Compound  Symmetry  System  experiment  Method  Remark  Result
S2Se2TeZn5  R3m, No. 160  -  -  PBEsol  -  lowest zone-centre optic mode frequency (negative when imaginary) 34.14 cm-1
TaAlSi  Fdd2  -  -  r²SCAN  -  enthalpy of formation -0.38 eV per atom
Al2S3  I41md  -  -  PET-OMat-S (machine-learned potential)  -  κ_l,avg (300 K) 7.236 W/m·K; κ_L (⊥ c, 300 K) 7.128 W/m·K; lattice thermal conductivity κ_L along c at 300 K 7.451 W/m·K; average lattice thermal conductivity of the isotopically pure crystal at 300 K 7.275 W/m·K
niobium tungsten boride Nb2WB6  R-3m, No. 166  -  -  HSE06  -  transverse sound velocity v_t of the polycrystalline aggregate 4.621 km s⁻¹; θ_D from elastic constants 734.9 K
Cd5Cu  Pmmm  on the lattice of Ag5Cu  -  PBEsol  -  computed band gap E_g 0.00 eV
B2Nb4SSn  P-6m2, No. 187  -  -  HSE12+SOC  -  mean atomic volume 15.0 Å^3/atom
Al2AsIn2Sb3  Pmm2, No. 25  -  -  LDA  -  mean atomic volume 29.3 Å^3/atom
vanadium tantalum carbide V2TaC2  C2/c, No. 15  -  -  PBEsol  -  enthalpy of formation -0.57 eV per atom
TiTa2Mo  F-43m  -  -  RPA@r2SCAN  -  enthalpy of formation 0.02 eV per atom
titanium tantalum carbide TiTaC  P21/m, No. 11  -  -  r²SCAN  -  mean atomic volume 13.5 Å^3/atom
Ba-Sr-Pt-Zn compound BaSrPtZn  R3m, No. 160  -  -  SevenNet-l3i5 (machine-learned potential)  -  bulk elastic modulus 13 GPa
Au2C8CsN8Rb5  P1, No. 1  -  -  AM05  doubtful: it includes the strain energy of another functional's geometry  mixing enthalpy with respect to R3c Cs3AuC4N4 and R3c Rb3AuC4N4 0.609 meV atom⁻¹
calcium lanthanum tantalum oxide Ca2LaTaO6  R-3, No. 148  -  -  vdW-DF-C09  doubtful: it includes the strain energy of another functional's geometry  enthalpy of formation -3.40 eV per atom
TlGaSSe  C2/m  +1.5% uniaxial strain along [100]  -  MS2  -  computed lowest direct bandgap 1.024 eV
Y-Ni-Sn compound YNi4Sn  Cmmm, No. 65  -  -  HSE06  -  enthalpy of formation -0.37 eV per atom
potassium lutetium indium oxide K2LuInO4  P2/m, No. 10  -  -  PBEsol  -  lowest zone-centre optic mode frequency (negative when imaginary) 101.5 cm-1; mean high-frequency relative permittivity 3.880; static refractive index n(0) averaged over directions 1.970
RbGaH4  F-43m  -  -  HSE06+BSE  -  binding energy E_bind of the lowest momentum-direct exciton 1.307 eV; lowest bright exciton energy 5.092 eV; refractive index at λ = 589 nm from the Bethe–Salpeter equation 1.842
Zr2SSeTe2  P3m1  -  -  r2SCAN+rVV10  -  bulk elastic modulus 30 GPa
BHfSTi  P63mc, No. 186  -  -  PBEsol  -  lowest zone-centre optic mode frequency (negative when imaginary) 89.37 cm-1; ab-plane electron-phonon resistivity at 300 K 20.73 uOhm cm; c-axis ρ_e-ph at 300 K 75.28 uOhm cm; electron-phonon interaction constant lambda 0.378; electronic MFP λ_e (T = 300 K) 5.168 nm
AuSeCl  P-1  -  -  DD-RSH-CAM  -  computed band gap E_g 1.35 eV
Sc-Hf-In compound Sc2HfIn3  P4/mmm, No. 123  -  -  HSE06  doubtful: the cells may be in different spin or electronic states, so their differences needn't come from the stated change  DOS near E_F (about ±0.4 eV) 0.616 states/eV per atom
CuO3Si  Pmma, No. 51  +1% biaxial strain in the (001) plane  -  RS-DDH  not the ground state  net magnetic moment μ 0.20 μB per atom
S3Se5W4  P3m1, No. 156  -  -  HSE06+D3(BJ)  -  computed band gap E_g 1.04 eV
monoclinic MoO4Zn  -  -3% biaxial strain in the (100) plane  unstrained MoO4Zn (P-1): volume = 14.27 Å³/atom (diffraction)  PET-OMat-S (machine-learned potential)  -  mean atomic volume 11.0 Å^3/atom